Simulation summary

ilmenite-type magnesium metagermanate, In dopant on a Mg site, 1 in 8 by HSE06 => calculated largest spacing between adjacent energy levels near the Fermi level 4.921 eV, calculated energy of the lowest unoccupied state relative to the highest occupied state 0.000 eV [experiment: undoped MgGeO3 (Pbca): optical gap = 5.68 eV (polycrystal, 295 K, diffuse reflectance)]
YAgS2 (P-421m, tetragonal), neutral missing S atom, 32-atom cell, from the pure elements by PBEsol => formation energy 3.14 eV
Sc4AsS3 (I4/mmm), neutral Sc vacancy (next to 1 As and 5 S), 32-atom cell by r2SCAN => average outward relaxation of the first-neighbor shell around the defect 0.015 Å, largest displacement of a host atom 0.066 Å
Zr2TiNbN4 (P4mm, tetragonal), neutral missing N atom (next to 1 Ti and 5 Zr), 32-atom cell, from the pure elements by PET-OMat-S (machine-learned potential) => formation energy 3.21 eV